Simulation summary

PBEsol predicts that FeB-type HfSi in Pnma has a density of states within about 0.2 eV of the Fermi level of 0.199 states/eV per atom.
PBEsol gives Ru5Rh in P-6m2 a volume of 13.3 Å³/atom.
B3LYP predicts that alpha-caesium lead triiodide (pressurized to 2 GPa) has a calculated smallest direct gap of 2.045 eV.
r2SCAN predicts that tetragonal FePd3PtNi3 in P-4m2, tetragonal (constrained to the FeCo3PtNi3 lattice) has a density of states within about 0.2 eV of the Fermi level of 0.699 states/eV per atom, a spin polarisation near the Fermi level of -53.55 % and a largest spin moment on one atom of 3.100 μB.
r2SCAN predicts that AgZn3 in P-6m2 has a calculated band gap of 0.00 eV. When Ag0.25Zn0.75 (alloy, P63/mmc) is measured, the band gap is 0 eV (a metal, no gap).
PET-OMAD-S (machine-learned potential) gives TlSe-type InGaSe2 in I4/mcm (-3% biaxial strain in the (100) plane) a volume of 23.7 Å³/atom.
PBEsol predicts that alpha-PbO2-type tin(IV) oxide (uniaxial strain ε = -1.5% along [100]) has a volume of 11.9 Å³/atom. In experiments on unstrained SnO2 (P42/mnm), the volume is 11.92 Å³/atom (diffraction).
PBEsol gives Ag3Cu3Sn2 in P-6m2 a density of states within about 0.2 eV of the Fermi level of 0.263 states/eV per atom.
r2SCAN+D3(BJ) gives orthorhombic YSc2Ga2N5 in Imm2, orthorhombic a calculated band gap of 1.24 eV.
PBE predicts that Ge2Sb2Se2Te3 in Cm (remark: doubtful: the gap is so narrow that the bands may be inverted) has a hole mass (harmonic mean over directions) of 0.313 m_e.
Stillinger-Weber (force field) gives tetragonal Zn5S2Se3 in I-4m2, tetragonal ((100) in-plane biaxial strain of +1.5%) a volume of 22.1 Å³/atom.
PBE+U gives rutile-type nickelous fluoride ((001) in-plane biaxial strain of +0.8%) a largest spin moment on one atom of 1.769 μB. In experiments on unstrained NiF2 (rutile, P42/mnm), the ordered moment is 1.99 μB (powder, for Ni, neutron diffraction).
PBE gives orthorhombic Ta2Ru3Co3 in Pmmm, orthorhombic a longest distance from Co to its first shell of neighbours of 2.713 Å.
PET-OMat-S (machine-learned potential) gives hexagonal ScGa3N4 in P-6m2, hexagonal (pressurized to 4.5 GPa) a volume of 11.7 Å³/atom.
PBE predicts that B1 carborundum has a volume of 8.3 Å³/atom. When SiC (R3m) is measured, the volume is 10.35 Å³/atom (diffraction).
PBE gives clinoenstatite (magnesium metasilicate) (under +1.12% shear between [010] and [001]) a mean electron mass of 0.42 m_e.